DFT results

Measurements on In (I4/mmm) at ambient pressure find a volume of 26.02 Å³/atom (diffraction).
Task: estimate the PBE+D4 result for face-centered tetragonal In (under 8 GPa).
Answer: V/N 22.7 Å³/atom

Q: What does DFT-PBE give for Ti2SiGe in Pmmm, #47 ((001) plane strained biaxially by +3%)?
A: The near-Fermi-level density of states (DOS, window half-width ≈ 0.2 eV) is 0.571 states/eV per atom, the Fermi velocity averaged over the Fermi surface is 4.334 10⁵ m/s, the elastic strain energy is 13.18 meV atom⁻¹ and the ⟨σ∥⟩ (tension positive) is 3.886 GPa.

Task: estimate the PBE+U result for Cr4PbO8 in R-3m, #166.
Answer: a 5.960 angstrom and lattice parameter c 17.67 angstrom

Q: What does revPBE give for CoIr2 in P-3m1?
A: The net magnetic moment μ is 0.55 μ_B/atom.

Q: What does PET-OMAD-S (machine-learned potential) give for Ti5Te2Se2 in C2/m (-1.2% biaxial strain in the (100) plane)?
A: The V/N is 18.6 Å³/atom.

Experimentally, GaSe (hexagonal, P63/mmc) at ambient pressure has an electron mass of 1.6 m_e (along c).
Q: What does r²SCAN+D3(BJ) give for 2H beta-GaSe (under 1 GPa)?
A: The average electron effective mass is 0.34 m_e.

Task: estimate the DFT-PBE result for ZnSiO3 in R32 (+1% biaxial strain in the (0001) plane).
Answer: average electron effective mass 0.30 m_e

In experiments on MnSi (P213), the volume is 11.82 Å³/atom (diffraction).
Q: What does rSCAN give for B20 MnSi in P213, #198 (remark: doubtful)?
A: The V/N is 11.8 Å³/atom.

Task: estimate the WC result for InGaAsSb in Pmm2 (remark: without LO-TO splitting).
Answer: ω_max(Γ) 226 cm⁻¹

Q: What does PET-OMat-S (machine-learned potential) give for fluorite-type Al2Cu in Fm-3m, #225 (under 10 GPa) (remark: without LO-TO splitting)?
A: The ω_max(Γ) is 323 cm⁻¹.

Q: What does PBE+U give for La2Mn2O3Se2 in I4/mmm?
A: The net magnetic moment μ is 0.00 μ_B/atom.

Q: What does WC give for InGa3N2As2 in Pm (+1% uniaxial strain along [010], other dimensions held)?
A: The near-Fermi-level density of states (DOS, window half-width ≈ 0.2 eV) is 0.124 states/eV per atom, the elastic strain energy is 0.787 meV atom⁻¹ and the uniaxial stress (tension positive) is 1.314 GPa.

Task: estimate the DFT-PBEsol result for AlB2N2Sb in Cm.
Answer: a 8.621 angstrom, b-axis lattice constant 2.619 angstrom, lattice parameter c 8.278 angstrom, mass per unit volume 3.715 g/cm³, average distance from each atom to its closest neighbor 1.677 angstrom and lattice angle β of the conventional cell 108.4 °

Q: What does MACE-MPA-0 (machine-learned potential) give for RuCo4Cu in C2/m, #12 ([100] axis strained uniaxially by +2.4%)?
A: The elastic strain energy is 5.652 meV atom⁻¹ and the uniaxial stress (tension positive) is 6.303 GPa.

Q: What does rSCAN give for PtHgIn in P3m1 (-1.2% biaxial strain in the (0001) plane)?
A: The calculated band gap is 0.00 eV.

Task: estimate the MACE-MPA-0 (machine-learned potential) result for Mn2HgS3 in P3m1, #156.
Answer: Voigt–Reuss–Hill shear modulus 11.29 GPa, Young's modulus (Voigt–Reuss–Hill average) 30.79 GPa, second-order elastic constant C11 63.04 GPa, second-order elastic constant C12 33.13 GPa, second-order elastic constant C13 24.14 GPa and second-order elastic constant C33 53.93 GPa